According to v2-sregTM, Ga2Co2Se5 in P-3m1 (pressure: 4.5 GPa) has an electron spin polarization in an energy window around EF of 99.75 % and a largest atomic spin magnetic moment of 1.095 μB.

In experiments on Pb4Fe3O8Cl (P4/mmm) at ambient pressure, the ordered moment is 3.94 μB (for Fe, 10 K, neutron powder diffraction). At the DFT (r2SCAN) level, Pb4Fe3O8Cl in P4/mmm (at 12 GPa) shows an electron spin polarization in an energy window around EF of -58.59 % and a largest atomic spin magnetic moment of 3.949 μB.

According to mTASK, LaCoZn3 in Pm-3m (at 10 GPa) (remark: doubtful) has an electron spin polarization in an energy window around EF of -11.58 %.

At the optPBE-vdW level, FeMgF6 in R-3 shows an electron spin polarization in an energy window around EF of -100 % and a largest atomic spin magnetic moment of 1.691 μB.

According to SOGGA11, RuTlNaF6 in F-43m has an electron spin polarization in an energy window around EF of -100 % and a largest atomic spin magnetic moment of 1.492 μB.

According to hybrid DFT (HSE06), GdTe2 in P4/nmm (+1% uniaxial strain along [001]) has an electron spin polarization in an energy window around EF of 12.02 % and a largest atomic spin magnetic moment of 6.895 μB.

According to hybrid DFT (HSE06), AlAgPtRu in F-43m has an electron spin polarization in an energy window around EF of -44.66 % and a largest atomic spin magnetic moment of 1.762 μB.

According to DFT (LDA), CuLa2N3 in Immm (remark: doubtful) has an electron spin polarization in an energy window around EF of -13.81 %.

According to DFT (r2SCAN), CrWPt6 in P-6m2 has an electron spin polarization in an energy window around EF of 22.73 %, a G_Hill of 88.54 GPa, an aggregate Young's modulus Y (VRH) of 239.3 GPa, an elastic stiffness c11 of 424.9 GPa, an elastic stiffness c12 of 188.3 GPa and an elastic stiffness c13 of 198.2 GPa.

According to MS-PBEl, NiCoCl6 in P-31m (+3% [0001] uniaxial strain) has an electron spin polarization in an energy window around EF of 99.97 % and a largest atomic spin magnetic moment of 0.996 μB.

At the DFT-PBEsol level, CrZr4N5 in R-3m (+3.6% [0001] uniaxial strain) shows an electron spin polarization in an energy window around EF of -16.83 % and a uniaxial stress (tension positive) of 11.49 GPa.

According to DFT-PBEsol, Cu5NiRh4 in P3m1 (-0.5% equibiaxial strain in (0001)) has an electron spin polarization in an energy window around EF of -13.49 %, a largest atomic spin magnetic moment of 0.642 μB, an energy relative to the unstrained structure of 0.786 meV atom⁻¹ and a mean in-plane stress (negative in compression) of -2.232 GPa.

According to DFT (r2SCAN), Ni4Au5 in I4/mmm (on the lattice of Pd4Au5) (remark: doubtful) has an electron spin polarization in an energy window around EF of -72.89 %.

According to optB88-vdW, Cu3CrLa2P4 in P-4m2 (at the lattice parameters of La2CrIr3P4) has an electron spin polarization in an energy window around EF of -10.34 % and a largest atomic spin magnetic moment of 3.405 μB.

According to DFT (r2SCAN), ordered Hf0.5Ti0.5Zr2In2 in P4/m has an electron spin polarization in an energy window around EF of -11.90 %.

At the rSCAN level, GaCuRbF6 in P312 shows an electron spin polarization in an energy window around EF of -100 % and a largest atomic spin magnetic moment of 0.783 μB.